In6AlGaP2Sb6 [Imm2, orthorhombic] | PET-MAD-S 1.6+D3(BJ) (machine-learned potential) | volume 30.5 Å^3/atom
AgSnSe2 [R-3m, rhombohedral] | PBE | volume 23.6 Å^3/atom
In4Ga2P3Sb3 [C2, monoclinic] | PBEsol | volume 27.6 Å^3/atom
HfZr3TiN5 [Imm2, orthorhombic] | RPBE | volume 11.8 Å^3/atom
In2Ga2Sb3P [R3m] | PBE | volume 30.7 Å^3/atom
brucite (MgH2O2) | MACE-MPA-0+D3(BJ) (machine-learned potential) | volume 8.0 Å^3/atom; vs experiment: volume 8.15 Å³/atom (diffraction)
Sn4Si3GeO16 [Imm2] | PBE | volume 10.5 Å^3/atom
Ga2AlP2As [Imm2, orthorhombic] | PBEsol | volume 21.0 Å^3/atom
Ga3AsP2 [Cc] | PET-OMat-S (machine-learned potential) | volume 21.8 Å^3/atom
Pt4S3Se3Te2 [Pm, monoclinic] | PBEsol | volume 20.5 Å^3/atom
Ni2GeSi [Pmn2_1, orthorhombic] | PET-OMat-S (machine-learned potential) | volume 12.9 Å^3/atom
TaNbC2 [C2/m, monoclinic] | PBEsol | volume 11.0 Å^3/atom
AlTaO4 [Cmmm, orthorhombic] | MACE-MPA-0 (machine-learned potential) | volume 10.6 Å^3/atom; vs experiment: AlTaO4 (C2/m): volume 11.73 Å³/atom (diffraction)
CuPt-ordered In2PAs | r2SCAN | volume 27.1 Å^3/atom
ZnSiPAs [Cc, monoclinic] | r2SCAN | volume 20.1 Å^3/atom
Al3InSb3As [R3m, rhombohedral] | MACE-MPA-0 (machine-learned potential) | volume 29.6 Å^3/atom
WSiGe [Cmmm] | PET-OMAD-S (machine-learned potential) | volume 14.1 Å^3/atom
WHfSe4 [P1, triclinic] | vdW-DF2 | volume 25.2 Å^3/atom
CuAuTe [Cmcm, orthorhombic] | MACE-MPA-0 (machine-learned potential) | volume 23.3 Å^3/atom
stishovite (SiO2) [P4_2/mnm, tetragonal] | SevenNet-0 (machine-learned potential) | volume 8.0 Å^3/atom; vs experiment: volume 7.76 Å³/atom (diffraction)
In10AlGaN12 [I-42m] | PET-OMat-S (machine-learned potential) | volume 15.2 Å^3/atom
In4AlGaAs6 [Cm, monoclinic] | PET-OMAD-S (machine-learned potential) | volume 26.3 Å^3/atom
Ge2BiSbTe2Se3 [Cm, monoclinic] | PBEsol | volume 27.7 Å^3/atom
GePb3C3Sn [P3m1, trigonal] | PET-OMAD-S (machine-learned potential) | volume 20.6 Å^3/atom